LDA run on CuFeV4O12 (P-1), +0.5% uniaxial strain along [100] finished: magnetic moment = 0.3 μ_B/atom
GGA-PBE run on Ca2RuNbO6 (I4/m), on the lattice of Sr2RuNbO6 finished: magnetic moment = 0.1 μ_B/atom
GGA-PBEsol run on FeCo2Pt (P2/m), +1.12% shear strain between [010] and [100] finished: magnetic moment = 1.6 μ_B/atom
r²SCAN run on Mn2IrCoGe2 (P-6m2) finished: magnetic moment = 1.3 μ_B/atom
r²SCAN run on CaCr3Mn4O12 (Im-3) finished: magnetic moment = 1.2 μ_B/atom
PBE+U run on AuFeV2O8 (P21/m) finished: magnetic moment = 0.0 μ_B/atom
r²SCAN run on TlNiSnO4 (P-3m1) finished: magnetic moment = 0.0 μ_B/atom
GGA-PBEsol run on Hf3Nb2Cr3N8 (Pm) finished: magnetic moment = 0.4 μ_B/atom
revPBE run on CuNi7 (Fm-3m) finished: magnetic moment = 0.5 μ_B/atom
LDA (VWN) run on CrSBr (Pmmn), -0.8% uniaxial strain along [001] finished: magnetic moment = 1.0 μ_B/atom; vs experiment: unstrained CrSBr (orthorhombic layered van der Waals, Pmmn): saturation moment per atom = 0.9167 μB (single crystal, in a saturating field, magnetization)
GGA-PBE run on Ni (Fm-3m), at 12 GPa finished: magnetic moment = 0.6 μ_B/atom; vs experiment: Ni (fcc, Fm-3m) at ambient pressure: saturation moment per atom = 0.6 μB
r²SCAN run on alabandite (MnS) (remark: not the ground state) finished: magnetic moment = 2.5 μ_B/atom
GGA-PBE run on V2FeB2 (Pmc21) finished: magnetic moment = 0.0 μ_B/atom
GGA-PBE run on TiLi2 (P63/mmc) (remark: doubtful) finished: magnetic moment = 0.8 μ_B/atom
revPBE run on Ba2MnHgS4 (P4/mmm), +3% shear strain between [100] and [001] finished: magnetic moment = 0.5 μ_B/atom
r²SCAN run on CuCoPtNi (Pmmm) finished: magnetic moment = 0.8 μ_B/atom
PBE+SOC run on FeCo (Pm-3m), on the lattice of TiCo finished: magnetic moment = 2.4 μ_B/atom; vs experiment: unstrained FeCo (Pm-3m): saturation moment per atom = 2.42 μB (ordered alloy)
GGA-PBEsol run on Ca2CrO4 (I4/mmm), +3% biaxial strain in the (001) plane, other dimensions held finished: magnetic moment = 0.3 μ_B/atom
GGA-PBEsol run on MnFeNi2 (Pmmm) (remark: not the ground state) finished: magnetic moment = 1.2 μ_B/atom
GGA-PBE run on VNiSi (F-43m), +4.5% biaxial strain in the (111) plane finished: magnetic moment = 0.3 μ_B/atom
SCAN run on CrAsO4 (Cmcm) (remark: not the ground state) finished: magnetic moment = 0.5 μ_B/atom
GGA-PBE run on Mn6Pt5Cu (Pmmm), -2.4% biaxial strain in the (010) plane finished: magnetic moment = 2.1 μ_B/atom
PBE+U run on BaMn2V2O8 (R-3) finished: magnetic moment = 0.0 μ_B/atom
r²SCAN run on beta-Mn2V2O7, +1.5% uniaxial strain along [100] finished: magnetic moment = 0.9 μ_B/atom